crystal  space group  observed  method  result
K2Fr3H5  C2/m  -  HSE06  theoretical minimum vertical gap between the valence and conduction bands 3.07 eV; theoretical E_g^SOC 3.03 eV; theoretical spin-orbit-corrected direct band-gap energy 3.03 eV
NaCa2NpO6  R3  -  HSE06  theoretical minimum vertical gap between the valence and conduction bands 3.29 eV; theoretical E_g^SOC 2.89 eV; theoretical spin-orbit-corrected direct band-gap energy 2.90 eV
AmNbO4  P2/c  -  HSE06  theoretical minimum vertical gap between the valence and conduction bands 3.36 eV
CoZnSi2O6  C2/c  -  HSE06  theoretical minimum vertical gap between the valence and conduction bands 4.58 eV
allochalcoselite (PbCu6O8Se2Cl5)  -  -  r²SCAN+rVV10  theoretical minimum vertical gap between the valence and conduction bands 0.44 eV; theoretical E_g^SOC 0.37 eV
CrO2  Pnma  -  HSE06  theoretical minimum vertical gap between the valence and conduction bands 0.89 eV
Au3Rb5Cs2O2  I4/mmm  -  HSE06  theoretical minimum vertical gap between the valence and conduction bands 1.40 eV; theoretical E_g^SOC 1.27 eV; theoretical spin-orbit-corrected direct band-gap energy 1.36 eV
InTl3S3  P2_1/m  -  r²SCAN+rVV10  theoretical minimum vertical gap between the valence and conduction bands 1.47 eV; theoretical E_g^SOC 0.99 eV
RuNiRbCl6  P312  -  HSE06  theoretical minimum vertical gap between the valence and conduction bands 2.12 eV
K2N2O5  P1  -  HSE06  theoretical minimum vertical gap between the valence and conduction bands 4.32 eV; theoretical E_g^SOC 4.30 eV
KGeH2F8  P-1  -  HSE06  theoretical minimum vertical gap between the valence and conduction bands 2.76 eV
VCs2I4Br2  P-1  -  HSE06  theoretical minimum vertical gap between the valence and conduction bands 1.11 eV
CeAc2UO8  P2/m  -  HSE06  theoretical minimum vertical gap between the valence and conduction bands 3.33 eV; theoretical E_g^SOC 2.96 eV; theoretical spin-orbit-corrected direct band-gap energy 3.14 eV
Pt3MnO8  R-3m  -  HSE06  theoretical minimum vertical gap between the valence and conduction bands 2.70 eV; theoretical E_g^SOC 2.66 eV
PuFe2CsCl8  C2  -  HSE06  theoretical minimum vertical gap between the valence and conduction bands 2.97 eV
SiO2  P2_12_12_1  SiO2 (P42/mnm): optical gap 8.75 eV (single crystal, 290 K, optical absorption threshold)  r2SCAN  theoretical minimum vertical gap between the valence and conduction bands 6.34 eV
fluoro-tremolite Mg5Ca2Si8O22F2  -  -  HSE06  theoretical minimum vertical gap between the valence and conduction bands 7.06 eV; theoretical E_g^SOC 7.06 eV
PbSrK2F8  P2/m  -  HSE06  theoretical minimum vertical gap between the valence and conduction bands 3.77 eV; theoretical E_g^SOC 3.80 eV; theoretical spin-orbit-corrected direct band-gap energy 3.80 eV
Ti3Bi6TeO18  P1  -  HSE06  theoretical minimum vertical gap between the valence and conduction bands 3.75 eV; theoretical E_g^SOC 3.63 eV; theoretical spin-orbit-corrected direct band-gap energy 3.70 eV
ZnRb2I4  P2_1/m  -  HSE06  theoretical minimum vertical gap between the valence and conduction bands 4.16 eV; theoretical E_g^SOC 3.91 eV; theoretical spin-orbit-corrected direct band-gap energy 3.91 eV
GdOHSe  P2_1/m  -  HSE06  theoretical minimum vertical gap between the valence and conduction bands 3.79 eV
CaMg5Bi4  P-3m1  -  r²SCAN+rVV10  theoretical minimum vertical gap between the valence and conduction bands 0.73 eV; theoretical E_g^SOC 0.00 eV
PdCeCl6  P-1  -  r²SCAN+rVV10  theoretical minimum vertical gap between the valence and conduction bands 0.70 eV
Ru2Hg2O7  Fd-3m  -  r2SCAN  theoretical minimum vertical gap between the valence and conduction bands 0.08 eV; theoretical E_g^SOC 0.07 eV